Computed values

Formula; Symmetry; System; measured; Functional; Calculated VBM–CBM gap [eV]
Ni3In; P63/mmc; no spin; Ni3In (P63/mmc): band gap = 0 eV (a metal, no gap); DFT (r2SCAN); 0.00
tetragonal Cu2CrSe4; #121; uniaxial strain ε = -1% along [001]; -; r²SCANh; 0.79
ZrTaV4; Cm; -; -; DFT-PBEsol; 0.00
CrMnSb2O8; Cmmm; +0.75% shear strain between [010] and [100]; -; DFT-PBEsol; 0.00
HfSn2PtS8; P3m1; +3.6% biaxial strain in the (0001) plane; -; rev-vdW-DF2; 0.48
monoclinic HgZn4S2Te3; #8; -; -; hybrid DFT (HSE06); 1.49
SrCaIrAuIn4; P1; -; -; hybrid DFT (HSE06); 0.00
cubic Cs2SiF6; #225; -; -; RS-DDH; 12.53
BaGeAs2O8; C2/m; +1.6% biaxial strain in the (001) plane, other dimensions held; -; PBEsol+D3; 2.89
triclinic C14H12O8S4; #2; -; -; HSE06+D3(BJ); 1.61
C4F6; R-3m; -; -; HSE06+D3; 7.71
triclinic C10H14FeN4O12; #2; under 8 GPa; -; PBEsol+DMFT; 1.03
monoclinic Ca3MgMo4O16; #5; [001]–[010] shear strain: +4.5%; -; rSCAN; 3.20
trigonal BaSrRh2O6; #156; +2.4% biaxial strain parallel to (0001); -; DFT-PBEsol; 0.00
orthorhombic PtPd3Ni2Si3; #38; -0.75% biaxial strain parallel to (001); -; revTPSS; 0.00
orthorhombic PbCd4S5; #44; -; -; DSH; 2.73
SnS2; Fd-3m; +1.2% shear strain between [001] and [110]; unstrained SnS2 (P-3m1): band gap = 2.34 eV (indirect absorption edge at 5-300 K); TASK; 2.11
Ag2HgSnS2Se2; P1; -; -; hybrid DFT (HSE06); 0.71
orthorhombic RaAg2SiS4; #23; -; -; CAM-B3LYP; 4.80
monoclinic Cu2HfSSe2; #12; under uniaxial strain of +2.4% in the [010] direction, other dimensions fixed; -; hybrid DFT (HSE06); 1.65
CuZnGaSe3; Cm; -; -; r²SCANh; 0.32
Zr4N3; R3m; -; -; WC; 0.00
epsilon-FeSi; #198; uniaxial strain ε = +3% along [110]; "unstrained FeSi (cubic, P213): band gap = 0.06 eV (approximate, below 100 K; gap closes at higher temperature)"; M06-SX; 2.03
tetragonal Fe7Ga; #139; -; -; HSEsol; 0.00